PBE+D3(BJ) gives CuS (P63/mmc, #194) (lattice parameters set to CuSe values) a calculated E_gap of 0.00 eV.

LDA gives In6PAs3Sb2 (Pmm2) (remark: doubtful) an isotropic shear modulus μ (Hill approximation) of 10.33 GPa, a Hill Young's modulus EH of 29.21 GPa, a Hill-averaged Poisson ratio of 0.413, an empirically estimated Vickers hardness of 1.560 GPa, a polycrystalline P-wave velocity of 3.513 km s⁻¹ and a polycrystalline transverse sound velocity of 1.351 km s⁻¹.

r2SCAN predicts that Au3Cu3In2 (Amm2, #38) has an electronic DOS in a window of about ±0.2 eV centered on the Fermi energy of 0.322 states/eV per atom.

GW (G0W0@PBE) gives cubic BaTiO3 (Pm-3m) (at 4 GPa) a calculated E_gap of 3.00 eV. As measured, BaTiO3 (Pm-3m) at ambient pressure has a band gap of 3.41 eV (thermal gap from high-temperature equilibrium conductivity (above 600 C), conductivity minimum vs PO2).

PBEsol predicts that ordered Mg0.2Cd0.8Se (I-4m2, #119) (uniaxial strain ∥ [110]: +2%, transverse dimensions constant) has an avg. NN distance rNN of 2.635 angstrom, a minimum first-shell distance around Cd of 2.653 angstrom and a longest Cd bond length in the first coordination shell of 2.656 angstrom.

PBE+D3(BJ) predicts that ZnAl2SnO6 (P-3m1, #164) has a mean atomic volume of 11.3 Å^3/atom.

HSE06@PBE predicts that a two-dimensional structure of ZrPtS2Se2 (uniaxially strained by +1.5% along a shortest lattice vector) has a calculated lowest direct bandgap of 1.774 eV.

PBE gives Zr3O (R-3c, #167) (+0.5% uniaxial deformation along [0001]) an energy difference ΔE with respect to the unstrained lattice of 0.218 meV/atom and a uniaxial normal stress (compression negative) of 0.812 GPa.

PBEsol gives LiPb (P4/mmm, #123) (remark: doubtful: the k-mesh, or the interpolation on it, may be too coarse) an elastic stiffness c11 of 56.56 GPa, an elastic stiffness c12 of 26.30 GPa, an elastic stiffness c13 of 29.38 GPa and an elastic stiffness c33 of 44.66 GPa.

r2SCAN predicts that LaScO3 (C2/m, #12) (-1.5% equibiaxial strain in (100)) has an average electron effective mass of 1.02 m_e.

PET-OMat-S (machine-learned potential) predicts that CuZr (Pm-3m) (+1% uniaxial strain along [110], other dimensions held) has an energy difference ΔE with respect to the unstrained lattice of 0.833 meV/atom and a uniaxial normal stress (compression negative) of 1.543 GPa.

LDA gives HfO2 (P42/nmc, #137) (remark: without LO-TO splitting) a highest optical phonon frequency at Γ of 678 1/cm. Experimentally, HfO2 (monoclinic, P21/c) has a highest zone-centre phonon of 774 cm⁻¹ (highest Raman-active mode, Raman spectroscopy).

mBJ gives BaMnO3 (R3m) a max. atomic spin moment ms of 2.536 μB. As measured, BaMnO3 (hexagonal, P63/mmc) has an ordered moment of 3 μB (for Mn, 1.8 K).

PBEsol predicts that Ti3Co3Ge2Si (P-6, #174) (+2% equibiaxial strain in (0001)) has an out-of-plane strain ε⊥ for the (0001) orientation of -2.105 %.

r2SCAN gives Cd2As2O7 (C2/m, #12) (lattice parameters set to Zn2As2O7 values) an average electron effective mass of 0.33 m_e.

PBE gives A15 Mo3Ge (Pm-3n, #223) a mean atomic volume of 15.3 Å^3/atom.

PBEsol predicts that Pd2Si (Pnnm) (at 15 GPa) has a mean atomic volume of 12.9 Å^3/atom. In the lab, Pd2Si (P-62m) at ambient pressure shows a volume of 13.94 Å³/atom (diffraction).

GW (G0W0@PBE) predicts that Si3GeSn2 (I-4m2) (at 3 GPa) has a calculated E_gap of 0.77 eV.

GFN1-xTB (tight binding) predicts that GeSi2N4 (Imma) (+1.2% uniaxial strain along [100]) has a mean atomic volume of 9.5 Å^3/atom.

LDA predicts that Mg2Hg2Se3Te (P3m1, #156) (remark: doubtful: it includes the strain energy of another functional's geometry) has a heat of formation of -0.61 eV atom⁻¹.

PBE predicts that CsPbSnI5 (Fmmm, #69) (-0.5% uniaxial deformation along [010]) has a mean atomic volume of 44.4 Å^3/atom.

PBE predicts that YNi4Ga8 (I4/mmm, #139) has a net spin moment of 0.00 μB per atom.

PBE predicts that ordered ZnSe0.5Te0.5 (P3m1, #156) has a hole conductivity effective mass (directional harmonic mean) of 0.197 m_e.

LDA predicts that 3R-WS2 (R3m, #160) (remark: without LO-TO splitting) has a highest optical phonon frequency at Γ of 435 1/cm. In the lab, WS2 (P63/mmc) shows a highest zone-centre phonon of 438 cm⁻¹ (at 300 K, by infrared reflectance, on a pressed pellet).

PBE+D3(BJ) gives NbMo3Se8 (P-6m2, #187) a heat of formation of -0.71 eV atom⁻¹.

MS2 predicts that CsCl-type HfCo (at 12 GPa) (remark: not the ground state; doubtful) has a net spin moment of 0.50 μB per atom.

MACE-MPA-0 (machine-learned potential) predicts that pyrochlore La2Ti2O7 (Fd-3m, #227) (-1% equibiaxial strain in (001)) has a lowest zone-centre optic mode frequency (negative when imaginary) of -140.2 1/cm.

LDA predicts that ZrMoN2 (P3m1, #156) (shear strain of +2.25% between the [0001] and [1-100] directions) has an electronic DOS in a window of about ±0.4 eV centered on the Fermi energy of 0.425 states/eV per atom.

AM05 predicts that Ba2AlTaO6 (P4/mmm, #123) has a calculated lowest direct bandgap of 1.275 eV.

r2SCAN gives Pb3C2Ge (P21, #4) (remark: doubtful: it includes the strain energy of another functional's geometry) a heat of formation of 1.13 eV atom⁻¹.

HSE06@PBE gives matlockite (PbFCl) (P4/nmm) a calculated lowest direct bandgap of 4.527 eV. When it is measured, the band gap is 5.2 eV (single crystal, reflection spectroscopy).

r2SCAN gives PtHgSi (F-43m, #216) a calculated E_gap of 0.00 eV.